{"compound": "GeSb2Se4", "space_group": "I-4m2", "method": "LDA", "minimum optical phonon frequency ω_min at the Γ point (imaginary modes negative) [cm^-1]": -117.2}
{"compound": "tetragonal LLTO (LaLiTi₂O₆)", "method": "PBE", "crystal density [g/cm^3]": 4.744, "mean distance to the closest neighbouring atom [Å]": 2.091, "lattice constant a [Å]": 3.876, "cell parameter along the c axis [Å]": 7.866, "average distance from the Li site to its 12 nearest neighbors [Å]": 2.813}
{"compound": "Ru4AsP", "space_group": "P4mm", "method": "PBEsol", "formation energy [eV per atom]": -0.12}
{"compound": "GeHf₂O₆", "space_group": "C222, no. 21", "system": "-1% isotropic strain within the (100) plane", "method": "PBE", "remark": "doubtful", "d_min(Ge–first shell) [Å]": 1.765, "longest Ge bond length in the first coordination shell [Å]": 1.765}
{"compound": "LaPb₂TaO₆", "space_group": "C2/m, no. 12", "system": "ε_biax = +3% in the (001) plane, all other strains zero", "method": "PBEsol", "me* [mₑ]": 0.36}
{"compound": "Mo₄BCP₂", "space_group": "P3̄m1, no. 164", "method": "r2SCAN", "cell volume per atom [Å3/atom]": 12.8}
{"compound": "KSrBr₃", "space_group": "P4/mbm, no. 127", "method": "HSE06@PBE", "theoretical minimum direct energy gap [eV]": 5.047}
{"compound": "Li5NiF8", "space_group": "C2/m", "method": "r2SCAN", "highest spin moment of any atom [μB]": 2.200}
{"compound": "InBPSb", "space_group": "R3m, no. 160", "method": "PBE", "cell volume per atom [Å3/atom]": 22.4}
{"compound": "NbGaC₂", "space_group": "P3̄m1, no. 164", "method": "rev-vdW-DF2", "remark": "doubtful: it includes the strain energy of another functional's geometry", "formation energy [eV per atom]": 0.28}
{"compound": "BaPd₂CSe", "space_group": "P4mm, no. 99", "method": "PET-MAD-S 1.6 (machine-learned potential)", "minimum optical phonon frequency ω_min at the Γ point (imaginary modes negative) [cm^-1]": 32.98}
{"compound": "MgCdW₂O₈", "space_group": "P2, no. 3", "system": "+2.4% axial strain in the [001] direction", "method": "PBEsol", "remark": "doubtful", "hole effective mass (harmonic mean over directions) [mₑ]": 1.670}
{"compound": "InCrO3", "space_group": "Pna21", "system": "+2.4% biaxial strain in the (100) plane", "method": "PW91", "hole effective mass (harmonic mean over directions) [mₑ]": 2.394, "highest spin moment of any atom [μB]": 2.793, "observed": "InCrO3 (Pnma): ordered moment 2.5 μB (for Cr, at 1.5 K, by neutron diffraction, on a polycrystal)"}
{"compound": "ordered Ge₁.₅Si₁.₅N₄", "space_group": "Pm, no. 6", "method": "MACE-MPA-0 (machine-learned potential)", "cell volume per atom [Å3/atom]": 11.6}
{"compound": "MnBr2", "system": "sheet", "method": "r2SCAN", "remark": "without LO-TO splitting", "highest-frequency Γ mode without LO–TO splitting [cm^-1]": 226}
{"compound": "IrPtSi₂", "space_group": "Pmn2₁, no. 31", "system": "+0.5% axial strain in the [100] direction", "method": "PBEsol", "density of states N(E) averaged over approximately EF ± 0.2 eV [states/eV per atom]": 0.131}
{"compound": "CeNi4Sn", "space_group": "Cmmm", "method": "MACE-MPA-0 (machine-learned potential)", "bulk modulus B [GPa]": 127}
{"compound": "TlGaSeTe", "space_group": "P4₂/mcm, no. 132", "method": "LDA", "theoretical energy gap [eV]": 0.00}
{"compound": "Li₂ZrTeO₆", "space_group": "R3, no. 146", "system": "+1.6% isotropic strain within the (0001) plane", "method": "LDA+SOC", "me* [mₑ]": 0.79}
{"compound": "rutile-type calcium bromide", "space_group": "P4₂/mnm, no. 136", "method": "HSE06", "theoretical minimum direct energy gap [eV]": 5.664}
{"compound": "HfSSe", "space_group": "P3m1", "method": "r²SCAN+D3(BJ)", "bulk modulus B [GPa]": 37}
{"compound": "L12 Pt₃Zn", "space_group": "Pm3̄m, no. 221", "method": "PBE", "density of states N(E) averaged over approximately EF ± 0.2 eV [states/eV per atom]": 0.976}
{"compound": "WPtTe₄", "space_group": "P6̄m2, no. 187", "system": "under an applied pressure of 4 GPa", "method": "PBE", "density of states N(E) averaged over approximately EF ± 0.2 eV [states/eV per atom]": 0.369}
{"compound": "Ga5P4As", "space_group": "R3m", "method": "PET-MAD-S 1.6+D3(BJ) (machine-learned potential)", "bulk modulus B [GPa]": 78}